Computed values

1. Ti3TaNb4Ru8 [P4mm]: r2SCAN DOS near E_F (about ±0.4 eV) 0.719 states/eV per atom
2. Na3V5O14 [P31m]: PBE+U calculated E_g sampled on the k-grid (possibly larger than the full-zone gap, set to 0 when less than 0.1 eV) 2.42 eV
3. TiVW2N2 [C2221]: LDA DOS near E_F (about ±0.4 eV) 0.450 states/eV per atom
4. HfTiZr2S8 [C2/m]: HSE06 calculated lowest direct bandgap 0.866 eV
5. Ga2CS [P3m1]: PW91 (remark: doubtful: it includes the strain energy of another functional's geometry) ΔE_f -0.05 eV/atom
6. AuBiSn2O6 [Pmm2]: PBE ΔE_f -1.00 eV/atom
7. TiWAl6 [C2/m], +1.5% uniaxial strain along [010]: r2SCAN longest Ti bond length in the first coordination shell 2.834 Å, mean ε_trans -0.377 %
8. MnBr2 [C2/m], +3% shear strain between [010] and [001]: rev-vdW-DF2 magnetic moment 0.00 μB/atom
9. Na2Al2SiAs [P4mm]: PET-OMat-S (machine-learned potential) VRH shear modulus G 16.56 GPa, VRH Young's modulus 42.65 GPa, single-crystal elastic constant C11 54.36 GPa, single-crystal elastic constant C12 26.70 GPa, single-crystal elastic constant C13 21.02 GPa, single-crystal elastic constant C33 55.66 GPa
10. 2H-WSe2 [P63/mmc]: r²SCAN+rVV10 bulk elastic modulus 52 GPa; vs measured: bulk modulus = 72 GPa
11. MgZnSiO4 [I212121], +4.5% shear strain between [010] and [100]: PBEsol electron band mass 0.37 m0
12. WMoS3Se [P3m1], -0.5% biaxial strain in the (0001) plane: HSE06@PBE calculated lowest direct bandgap 2.355 eV
13. TiVSi2 [Cmmm], at 4 GPa: PBE (remark: doubtful) mean Fermi speed 3.330 10⁵ m/s
14. BePTe3, 2D sheet: PBEsol IP 4.86 eV
15. L12 Pd3Fe: MACE-MPA-0 (machine-learned potential) lowest zone-center optical phonon frequency (negative if imaginary) 130.5 1/cm
16. CsReS4 [I41/amd]: SevenNet-0 (machine-learned potential) ΔE_f -0.45 eV/atom
17. WSTe [R3m], +1% biaxial strain in the (0001) plane: PBE+D3(BJ) (remark: without LO-TO splitting) ω_max(Γ) 388 1/cm
18. orthorhombic La2TiO5, +2% biaxial strain in the (001) plane: PET-MAD-S 1.6 (machine-learned potential) cell volume per atom 15.7 Å^3/atom; vs measured: unstrained La2TiO5 (Pnma): volume = 15.46 Å³/atom (293 K, diffraction)
19. Ba2YCu3O8 [P4/mmm], -2% biaxial strain in the (001) plane: SevenNet-l3i5 (machine-learned potential) cell volume per atom 12.5 Å^3/atom
20. K2PbSnICl5 [Pmmm]: PBE calculated density 3.037 g/cm^3, average nearest-neighbor distance ⟨d_NN⟩ 3.034 Å, unit-cell edge length a 5.614 Å, unit cell dimension b 6.142 Å, lattice constant c 11.23 Å, ⟨d_NN⟩ (K site, 12-fold coordination) 4.102 Å
21. Cs3BrI2 [C2/m], at 6 GPa: PBEsol (remark: doubtful) directional harmonic mean hole mass ⟨1/m_h*⟩⁻¹ 0.694 m0
22. LaAl4 [I4/mmm]: r2SCAN cell volume per atom 21.1 Å^3/atom
23. CaAgGe [P-62m], +1.5% biaxial strain in the (0001) plane: rSCAN cell volume per atom 21.8 Å^3/atom
24. MnFeSb2O6 [Cm]: PBE DOS near E_F (about ±0.2 eV) 0.332 states/eV per atom, degree of spin polarisation around E_F -56.00 %, highest spin magnetic moment among all atomic sites 3.558 Bohr magnetons
25. TiCo [Pm-3m], at 12 GPa: EAM (force field) cell volume per atom 13.1 Å^3/atom
26. NbWS4 [P-6m2]: PBE+D3(BJ) ΔE_f -1.04 eV/atom
27. MgZnHg6SeSTe6 [R3m], -1.5% biaxial strain in the (0001) plane: PBEsol strain-induced change in total energy 3.427 meV/atom, avg. in-plane stress (+ = tension) -1.175 GPa
28. InAl3P4 [R3m]: WC cell volume per atom 21.9 Å^3/atom
29. Sn3SiO8 [P2/m]: r2SCAN directional harmonic mean hole mass ⟨1/m_h*⟩⁻¹ 1.620 m0
30. La2NiSnO6 [Fm-3m], at 10 GPa: PBE magnetic moment 0.20 μB/atom
31. SnGe3Se4 [C2/m]: PET-MAD-S 1.6 (machine-learned potential) cell volume per atom 23.8 Å^3/atom
32. SiO2 [P6222], -1% biaxial strain in the (10-10) plane: PBE cell volume per atom 13.8 Å^3/atom; vs measured: unstrained SiO2 (P6222): volume = 13.23 Å³/atom (diffraction)